Simulation summary

At the DFT (r2SCAN) level, Pd4Se (P-421c, no. 114) (under uniaxial strain of +1.5% in the [001] direction, other dimensions fixed) shows an electronic DOS in a window of about ±0.2 eV centered on the Fermi energy of 0.470 states/eV per atom, a strain energy of 1.917 meV/atom and a σ_uniaxial (tensile > 0) of 2.545 GPa.

According to rev-vdW-DF2, Cu3Au-type PtCu3 has a mean atomic volume of 13 A^3/atom.

According to DFT-PBE, ordered ZnS0.75Se0.25 (P3m1, no. 156) (-2% (0001) biaxial strain) has a lattice parameter along the a axis of 3.822 Å, a lattice parameter c of 25.83 Å, a mass per unit volume of 4.437 g/cm^3, a mean nearest-neighbour distance of 2.356 Å, a min. S–1NN distance of 2.343 Å and a first-shell S bond distance (max.) of 2.359 Å.

At the PBE0 level, SnGeSi4 (C2221) (remark: doubtful: it includes the strain energy of another functional's geometry) shows a configurational energy (Imm2 ordering taken as zero) of -8.210 meV/atom.

At the DFT-PBEsol level, SnGe4Pb (P3m1, no. 156) shows a mean atomic volume of 28 A^3/atom.

In the lab, Ta2O5 (phase not stated) shows a band gap of 4.0 eV (approximate). According to HSE06@PBE, Ta2O5 (C2/m) has a calculated electronic band gap of 3.9 eV.

According to PBEsol+D3(BJ)-ATM, ordered SnSe0.75S1.25 (Cm, no. 8) (remark: doubtful) has a harmonic mean of the directional hole effective masses of 0.582 m_0.

According to DFT-PBEsol, LaYTaNbO8 (P2, no. 3) (-0.75% (001) biaxial strain) has a CBM effective mass of 2.12 m_0.

At the DFT (r2SCAN) level, a nanosheet of gallium(III) antimonide (remark: doubtful) shows an electronic DOS in a window of about ±0.2 eV centered on the Fermi energy of 0.088 states/eV per atom.

At the MACE-MPA-0 (machine-learned potential) level, Cs2SnBr4Cl2 (I4/mmm, no. 139) shows a B0 of 9 GPa.

At the DFT-PBEsol level, RuIr3Ni2Si3 (P3m1, no. 156) (uniaxially strained by -1% along [0001]) shows an electronic DOS in a window of about ±0.2 eV centered on the Fermi energy of 0.681 states/eV per atom, a strain energy of 0.762 meV/atom and a σ_uniaxial (tensile > 0) of -1.633 GPa.

When AlN (P63mc) is measured, the longitudinal speed of sound is 10400 m/s (single crystal, thickness extensional mode) and the Debye temperature is 967 K (from elastic constants, from the measured elastic constants of Gerlich). When AlN (phase not stated) is measured, the Knoop hardness is 12 GPa (1 kg load). When AlN (wurtzite, P63mc) is measured, the transverse speed of sound is 6333 m/s. At the PET-OMat-S (machine-learned potential) level, aluminium nitride (F-43m, no. 216) shows an empirically predicted hardness HV of 18.93 GPa, a longitudinal acoustic velocity (polycrystalline average) of 10.58 km s⁻¹, a transverse elastic wave velocity in the polycrystal of 6.268 km s⁻¹ and a θD from elastic constants of 939.1 K.

According to DFT-PBEsol, MgCdZn2O4 (P3m1) (-2% uniaxial strain along [1-100]) has a lattice parameter along the a axis of 3.270 Å, a lattice parameter c of 21.79 Å, a mass per unit volume of 5.377 g/cm^3, a mean nearest-neighbour distance of 1.988 Å, a min. Mg–1NN distance of 1.956 Å and a first-shell Mg bond distance (max.) of 1.991 Å.

At the DFT-PBEsol level, WMo2 (I4/mmm, no. 139) shows an electronic DOS in a window of about ±0.2 eV centered on the Fermi energy of 0.557 states/eV per atom and a mean carrier speed at the Fermi energy of 7.223 10⁵ m/s.

As measured, BP (cubic, F-43m) has a formation enthalpy of -27.6 kcal/mol (298 K). At the DFT (LDA) level, boron monophosphide (Fmm2, no. 42) shows an E_form of 0.0 eV/atom.

Measurements on LiInTe2 (I-42d) find a band gap of 1.46 eV (chalcopyrite). According to HSE06@PBE, chalcopyrite lithium indium ditelluride has a calculated electronic band gap of 2.1 eV.